First-principles data

| compound | space group | functional | remark | result | expt. |
|---|---|---|---|---|---|
| BaLa2O4 | Fd-3m | HSE06 | - | calculated least direct gap 4.86 eV; density 5.56 g/cm³; energy above competing phases -2 meV/atom | - |
| CuPt-ordered InAs0.5P0.5 | R3m, No. 160 | HSE06 | - | calculated least direct gap 0.83 eV | - |
| Sm6MoO12 | R-3 | HSE06 | 4f levels left out | calculated least direct gap 3.56 eV | - |
| MgW6O12 | R-3 | r²SCANh | - | calculated least direct gap 2.17 eV; calculated band gap with spin-orbit coupling 2.15 eV; density 9.72 g/cm³; energy above competing phases 49 meV/atom | - |
| Be5Pt | F-43m, No. 216 | HSE06 | - | calculated least direct gap 1.08 eV | - |
| silicon(IV) oxide | C2/c, No. 15 | HSE06 | - | calculated least direct gap 7.77 eV | SiO2 (P42/mnm): optical gap 8.75 eV (single crystal, 290 K, optical absorption threshold) |
| B6CLi | Amm2, No. 38 | HSE06 | - | calculated least direct gap 2.45 eV; density 2.31 g/cm³; energy above competing phases 76 meV/atom | - |
| CdGe6Te7 | R3m, No. 160 | HSE06 | - | calculated least direct gap 1.13 eV | - |